* Ba₂AlV₂F₁₁ (space group P3₂): HSE06, on the structure from r2SCAN+U, of the electrons alone, at long wavelengths birefringence 0.006, refractive index 1.519
* cubic BZO (space group Pm3̄m): r2SCAN+rVV10 volume 14.8 Å³ per atom [measured: volume = 14.73 Å³/atom (diffraction)]
* Hg₅Re₂O₁₀ (space group P2₁/c): r2SCAN+rVV10 with the gap of HSE06, with independent particles film's extinction coefficient k at 633 nm 0.00, film's refractive index n at 633 nm 2.39
* Ca₂VO₃ (space group P3̄m1), temperature: 300, mass of: V, mass: 200.0: Boltzmann equation in r2SCAN, with V's mass set to 200 mean width of the phonons, as a share of their frequency, at 300 K by the Boltzmann equation in r2SCAN, with one element's mass changed 1.05 %, share of the lattice thermal conductivity that is tunnelling between modes at 300 K by the Boltzmann equation in r2SCAN, with one element's mass changed 1.04 %, share of the heat-carrying phonons' scattering that is by four-phonon collisions at 300 K by the Boltzmann equation in r2SCAN, with one element's mass changed 7.5 %, free path beyond which half of the heat is carried at 300 K by the Boltzmann equation in r2SCAN, with one element's mass changed 41.9 nm
* Zr8C4N3 (space group P4332): r2SCAN+rVV10 width of the hyperbolic range of photon energy 0.00 eV, chroma C* 17, lightness L* 71, redness a* 15, yellowness b* 7, least plasma energy over polarisations 2.61 eV
* LiPd8Sb2 (space group Immm): r2SCAN volume 16.2 Å³ per atom
* ZnAlBS₄(110) surface (space group I4̄): r2SCAN+rVV10 surface energy 0.62 J/m²
* Ba₅Nb₂O₉(O₂) (space group C2/c), (001) face: r2SCAN ionization potential 2.84 eV